Simulation summary

rhombohedral Co1 H6 La1 in R-3m, -1% biaxial strain in the (0001) plane | LDA (remark: without LO-TO splitting) | highest optical phonon frequency at Γ 1958 cm^-1
tetragonal Cd1 N2 Sn1 in I-42d | RPA@r²SCAN | formation energy 0.15 eV atom⁻¹
ScIn2BN4 in C2/m | PBEsol (remark: doubtful) | directionally averaged hole effective mass (harmonic mean) 0.668 m_0
tetragonal Ag1 Au1 C2 Ir2 Lu4 in I4/mmm, +2.25% shear strain between [100] and [001] | HSE06 | calculated E<sub>gap</sub> 0.00 eV
rhombohedral Au1 Co1 S2 in R-3m | PBEsol | B<sub>0</sub> 127 GPa
hexagonal Cu1 K1 Te1 in P6<sub>3</sub>/mmc | PET-OMAD-S (machine-learned potential) | arithmetic mean of the Voigt and Reuss shear moduli 19.52 GPa | isotropic Young's modulus in the Voigt–Reuss–Hill (VRH) scheme 48.41 GPa | elastic constant C<sub>11</sub> 90.34 GPa | elastic constant C<sub>12</sub> 34.54 GPa | elastic constant C<sub>13</sub> 9.73 GPa | elastic constant C<sub>33</sub> 33.63 GPa
tetragonal Ag2 Mn1 S4 Sb1 in I-42m | HSE06 | calculated E<sub>gap</sub> 0.00 eV
La2PtNiZn4 in Amm2 | r2SCAN | formation energy -0.58 eV atom⁻¹
half-Heusler LiZnAs | MS-PBEl | mean atomic volume 17.4 Å³ per atom
orthorhombic Ca2 S1 Te2 Zn1 in Immm | WC (remark: without LO-TO splitting) | highest optical phonon frequency at Γ 259 cm^-1
orthorhombic Mg2 O4 Si1 in Cmc2<sub>1</sub>, at 10 GPa | PBEsol | calculated direct band gap 5.225 eV [expt.: Mg2 O4 Si1 (forsterite, Pnma) at ambient pressure: band gap 8.7 eV (300 K, normal-incidence specular reflectance)]
monoclinic As1 K2 Mg2 P1 in P2<sub>1</sub>/m, 2 + 2 superlattice | PET-OMAD-S (machine-learned potential) | formation energy -0.67 eV atom⁻¹
tetragonal Cu2 Ge4 V1 Zr1 in P4mm | HSE06 | electronic density of states near the Fermi level (within about 0.2 eV) 0.141 states/eV per atom
orthorhombic Ca1 O6 Sn2 Sr1 in Imm2 | PBEsol | calculated direct band gap 2.180 eV
trigonal Cd3 Se1 Te5 Zn3 in P3m1, at 1.5 GPa | HSE06 (remark: without LO-TO splitting) | highest optical phonon frequency at Γ 225 cm^-1
orthorhombic C1 Si1 Ti2 in Imm2 | r²SCAN+rVV10+SOC | formation energy -0.52 eV atom⁻¹
monoclinic Al2 Cu2 S3 Se1 in C2 | r²SCAN+D3(BJ) | mean atomic volume 18.8 Å³ per atom
cubic Ba1 O4 Sr3 in Pm-3m, +2% biaxial strain in the (001) plane, other dimensions held | HISS | lowest optical phonon frequency at Γ (imaginary shown as negative) 87.53 cm^-1
Cr8Al3B in P422 | MS1 | calculated E<sub>gap</sub> 0.00 eV
monoclinic Ga4 Mg1 O7 in C2/c, at 6 GPa | PBEsol (remark: without LO-TO splitting) | highest optical phonon frequency at Γ 802 cm^-1
cubic Ga1 N2 Ti7 in Fm-3m | r²SCAN+SOC (remark: doubtful: it includes the strain energy of another functional's geometry) | formation energy -0.96 eV atom⁻¹
SrCdC2N4 in R-3m, 1 + 1 superlattice | optB88-vdW (remark: doubtful: it includes the strain energy of another functional's geometry) | formation energy -0.56 eV atom⁻¹
monoclinic Pb5 Sn1 Te6 in C2/m | r2SCAN | calculated E<sub>gap</sub> 0.79 eV
monoclinic Cd3 S2 Te1 in C2 | PET-OMat-S (machine-learned potential) (remark: without LO-TO splitting) | highest optical phonon frequency at Γ 280 cm^-1
tetragonal Al6 Co1 Pd4 Ru1 in I4/mmm | PBEsol+DMFT | maximum long-time d-shell magnetic moment in the paramagnetic phase 0.095 Bohr magnetons | largest instantaneous d-shell moment m<sub>inst</sub> 1.341 Bohr magnetons | effective mass enhancement 1.080
tetragonal Ga1 Rh1 Sr1 in P4/nmm, +0.75% biaxial strain in the (001) plane | HISS | calculated E<sub>gap</sub> 0.00 eV
orthorhombic C1 N6 O1 in Pnma, at 4 GPa | HSE06+D3(BJ) | calculated direct band gap 4.795 eV
monoclinic As2 Cd1 Cu1 P2 Sr4 in Pm | PBEsol | formation energy -0.80 eV atom⁻¹
monoclinic S3 Zr1 in P2<sub>1</sub>/m, -2.4% biaxial strain in the (001) plane | r²SCAN+D3(BJ) | a 5.011 Å | unit-cell edge length b 3.546 Å | lattice constant c 9.105 Å | ρ 3.877 g/cm3 | mean distance to the closest neighbouring atom 2.327 Å | smallest first-neighbour distance of zirconium 2.591 Å [expt.: S3 Zr1 (P21/m): a = 5.124, b = 3.624, c = 8.98 Å (diffraction, on the paper's own axes); unstrained S3 Zr1 (monoclinic, P21/m): density 3.66 g/cm³ (298 K)]
4H-Cu | PET-MAD-S 1.6 (machine-learned potential) | mean atomic volume 11.5 Å³ per atom [expt.: Cu (Fm-3m): volume 11.81 Å³/atom (diffraction)]
Fr4ClBr3 in Pm-3m | LDA | calculated direct band gap 3.549 eV
trigonal Al1 As1 In1 P1 in P3m1, at 1 GPa | PET-MAD-S 1.6 (machine-learned potential) | mean atomic volume 23.9 Å³ per atom